DFT results

[r²SCAN] BaPt(PO4)2 (space group C2/m, #12) (remark: without LO-TO splitting): maximum zone-center phonon frequency (no LO-TO splitting) = 1195 cm^-1
[r²SCAN] La2OSeF2 (space group P6_3/m, #176) (remark: without LO-TO splitting): maximum zone-center phonon frequency (no LO-TO splitting) = 495 cm^-1
[r²SCAN] Ca2CuO3 (dicalcium cuprate) (space group Immm, #71) (remark: without LO-TO splitting): maximum zone-center phonon frequency (no LO-TO splitting) = 668 cm^-1 [lab value: highest zone-centre phonon 670 cm⁻¹ (powder, FTIR transmission)]
[r²SCAN] Zr2RuPdBi2 (space group I-42d) (remark: without LO-TO splitting): maximum zone-center phonon frequency (no LO-TO splitting) = 201 cm^-1
[r2SCAN+U] FeCr2S4 (space group C2/m) (remark: without LO-TO splitting): maximum zone-center phonon frequency (no LO-TO splitting) = 369 cm^-1 [lab value: FeCr2S4 (cubic spinel, Fd-3m): highest zone-centre phonon 380 cm⁻¹ (single crystal, FIR reflectivity)]
[r²SCAN] NZP-type BaTi4(PO4)6 (remark: without LO-TO splitting): maximum zone-center phonon frequency (no LO-TO splitting) = 1218 cm^-1
[r2SCAN+rVV10] In2AlAs3 (space group I-4m2, #119) (remark: without LO-TO splitting): maximum zone-center phonon frequency (no LO-TO splitting) = 352 cm^-1
[r²SCAN] Ag5PS4Cl2 (space group Amm2, #38) (remark: without LO-TO splitting): maximum zone-center phonon frequency (no LO-TO splitting) = 510 cm^-1
[r2SCAN+rVV10] NiPt2Se6 (space group C2/m, #12) (remark: without LO-TO splitting): maximum zone-center phonon frequency (no LO-TO splitting) = 286 cm^-1
[r²SCAN] MgSiO3 (space group Pbcn) (remark: without LO-TO splitting): maximum zone-center phonon frequency (no LO-TO splitting) = 1159 cm^-1 [lab value: MgSiO3 (R-3): highest zone-centre phonon 802 cm⁻¹ (powder, 293 K, Raman spectroscopy)]
[r²SCAN] NaSr4Sb3O12 (space group P21/c) (remark: without LO-TO splitting): maximum zone-center phonon frequency (no LO-TO splitting) = 767 cm^-1
[r2SCAN+U+rVV10] CaPbMnCl6 (space group P-31c, #163) (remark: without LO-TO splitting): maximum zone-center phonon frequency (no LO-TO splitting) = 296 cm^-1
[r²SCAN] SrSnO3 (strontium tin oxide) (space group P4/mbm, #127) (remark: has imaginary modes; without LO-TO splitting): maximum zone-center phonon frequency (no LO-TO splitting) = 752 cm^-1
[r²SCAN] BiInGa2S6 (space group C2/c, #15) (remark: without LO-TO splitting): maximum zone-center phonon frequency (no LO-TO splitting) = 382 cm^-1
[r2SCAN+U] Ba4Cr2WMoO12 (space group R-3m, #166) (remark: has imaginary modes; without LO-TO splitting): maximum zone-center phonon frequency (no LO-TO splitting) = 799 cm^-1
[r²SCAN] Zn3SeS2 (space group Cc) (remark: without LO-TO splitting): maximum zone-center phonon frequency (no LO-TO splitting) = 326 cm^-1
[r²SCAN] BiTeO4 (space group Cc, #9) (remark: without LO-TO splitting): maximum zone-center phonon frequency (no LO-TO splitting) = 743 cm^-1
[r2SCAN+U] NaMnCrF6 (space group P321, #150) (remark: without LO-TO splitting): maximum zone-center phonon frequency (no LO-TO splitting) = 575 cm^-1
[r²SCAN] Nb3Ga2 (space group P4/mbm, #127) (remark: without LO-TO splitting): maximum zone-center phonon frequency (no LO-TO splitting) = 315 cm^-1
[r2SCAN+U] Mg14FeCrO16 (space group Pmmm) (remark: without LO-TO splitting): maximum zone-center phonon frequency (no LO-TO splitting) = 634 cm^-1
[r2SCAN+U] Ni2PdF6 (space group P42/mnm) (remark: without LO-TO splitting): maximum zone-center phonon frequency (no LO-TO splitting) = 521 cm^-1
[r²SCAN] BaCu2P2S6 (space group P-1, #2) (remark: without LO-TO splitting): maximum zone-center phonon frequency (no LO-TO splitting) = 569 cm^-1
[r2SCAN+rVV10] Cu4Ge3SiO12 (space group Pmm2) (remark: without LO-TO splitting): maximum zone-center phonon frequency (no LO-TO splitting) = 1023 cm^-1
[r2SCAN+rVV10] P2TeO7 (space group P-1, #2) (remark: without LO-TO splitting): maximum zone-center phonon frequency (no LO-TO splitting) = 1201 cm^-1